DFT results

## Fe5Pd (P-6m2)
SevenNet-l3i5 (machine-learned potential) results
remark: without LO-TO splitting
highest zone-center phonon frequency: 418 cm-1

## SnGeO4 (Cmmm), +2.4% uniaxial deformation along [010]
r2SCAN meta-GGA results
remark: without LO-TO splitting
highest zone-center phonon frequency: 785 cm-1

## BiMnO3 (R3)
DFT (PBE) results
remark: not the ground state; without LO-TO splitting
highest zone-center phonon frequency: 557 cm-1
observed: BiMnO3 (C2/c): highest zone-centre phonon = 637.4 cm⁻¹ (300 K, Raman scattering)

## cubic antiperovskite Na3OCl
PBEsol+D3(BJ) results
remark: without LO-TO splitting
highest zone-center phonon frequency: 451 cm-1

## Ag2CO3 (C2/m), at the lattice parameters of Na2CO3
DFT (PBE) results
remark: without LO-TO splitting
highest zone-center phonon frequency: 1376 cm-1

## GeSnSSe (P4/mmm)
MACE-MPA-0 (machine-learned potential) results
remark: without LO-TO splitting
highest zone-center phonon frequency: 127 cm-1

## Ga2AlPtEu (Imm2)
MACE-MPA-0 (machine-learned potential) results
remark: without LO-TO splitting
highest zone-center phonon frequency: 274 cm-1

## HfGeO4 (Pmmn)
MACE-MPA-0 (machine-learned potential) results
remark: doubtful: it relaxed to a cell whose proportions differ from the given one's by over 8%; without LO-TO splitting
highest zone-center phonon frequency: 726 cm-1

## Zn2SeTe (P3m1), +2% biaxial strain in the (0001) plane
PET-OMat-S+D3(BJ) (machine-learned potential) results
remark: without LO-TO splitting
highest zone-center phonon frequency: 208 cm-1

## WSeTe, 2D sheet, biaxial strain ε_∥ = +3%
DFT (PBEsol) results
remark: without LO-TO splitting
highest zone-center phonon frequency: 274 cm-1

## Zn2SnMgO4 (C2/m)
SevenNet-0 (machine-learned potential) results
remark: without LO-TO splitting
highest zone-center phonon frequency: 459 cm-1

## NiPdSi4 (R-3m)
PET-OMat-S (machine-learned potential) results
remark: doubtful: it relaxed to a cell whose proportions differ from the given one's by over 8%; without LO-TO splitting
highest zone-center phonon frequency: 336 cm-1

## GeSi7 (P-43m), biaxially strained by -2.4% in the (001) plane
DFT-LDA results
remark: without LO-TO splitting
highest zone-center phonon frequency: 513 cm-1

## Zr2SrBaO6 (I-42m)
DFT (PBEsol) results
remark: without LO-TO splitting
highest zone-center phonon frequency: 786 cm-1

## wurtzite CdS
r2SCAN+D4 results
remark: without LO-TO splitting
highest zone-center phonon frequency: 300 cm-1
observed: CdS (F-43m): highest zone-centre phonon = 246 cm⁻¹ (film, 4.1 nm, 100 K, in situ resonant Raman)

## WTiCAl (R3m)
PW91 results
remark: without LO-TO splitting
highest zone-center phonon frequency: 690 cm-1

## Cu2PF (P-4m2)
PET-MAD-S 1.6 (machine-learned potential) results
remark: without LO-TO splitting
highest zone-center phonon frequency: 423 cm-1

## Ga3PSb2 (Imm2)
r2SCAN meta-GGA results
remark: without LO-TO splitting
highest zone-center phonon frequency: 350 cm-1

## Al6Cu2CoMn3 (P4/mmm)
SevenNet-0 (machine-learned potential) results
remark: without LO-TO splitting
highest zone-center phonon frequency: 359 cm-1

## Ti2CSi (R-3m)
DFT (PBEsol) results
remark: without LO-TO splitting
highest zone-center phonon frequency: 652 cm-1

## Bi3AlIn2 (P3m1)
DFT (PBE) results
remark: without LO-TO splitting
highest zone-center phonon frequency: 266 cm-1

## HfZn2SiO6 (P2_1/c)
SevenNet-0 (machine-learned potential) results
remark: without LO-TO splitting
highest zone-center phonon frequency: 782 cm-1

## PtS2 (P-3m1), uniaxial [11-20] strain of -1.5%, laterally clamped
PBE+D3(BJ) results
remark: without LO-TO splitting
highest zone-center phonon frequency: 336 cm-1
observed: PtS2 (P-3m1): highest zone-centre phonon = 343 cm⁻¹ (film, Raman)

## Bi3SbS6 (R-3m)
PBE+D3(BJ) results
remark: without LO-TO splitting
highest zone-center phonon frequency: 270 cm-1

## Ge5C3 (P-43m), +2% uniaxial deformation along [001]
DFT-LDA results
remark: without LO-TO splitting
highest zone-center phonon frequency: 620 cm-1

## TiVS4 (P-3m1)
PBE+D3(BJ) results
remark: without LO-TO splitting
highest zone-center phonon frequency: 424 cm-1

## AgNaClBr (R3m), biaxially strained by +2% in the (0001) plane
PBE+D3 results
remark: without LO-TO splitting
highest zone-center phonon frequency: 163 cm-1

## Sn3Si5 (P-43m), at the lattice parameters of Si5Ge3
r2SCAN meta-GGA results
remark: without LO-TO splitting
highest zone-center phonon frequency: 548 cm-1

## B2NAs (P3m1)
DFT (PBEsol) results
remark: without LO-TO splitting
highest zone-center phonon frequency: 950 cm-1

## 4H-SiC, +1.6% uniaxial deformation along [1-100]
MACE-MPA-0 (machine-learned potential) results
remark: without LO-TO splitting
highest zone-center phonon frequency: 873 cm-1
observed: unstrained SiC (3C (zinc blende), F-43m): highest zone-centre phonon = 797.5 cm⁻¹ (292 K, FTIR reflectance)

## α-Zr (P63/mmc), +1.12% shear strain between [0001] and [1-100]
CHGNet 0.3.0 (machine-learned potential) results
remark: without LO-TO splitting
highest zone-center phonon frequency: 117 cm-1

## HgCdSTe (P3m1), uniaxial [0001] strain of +1%, laterally clamped
Stillinger-Weber (force field) results
remark: without LO-TO splitting
highest zone-center phonon frequency: 326 cm-1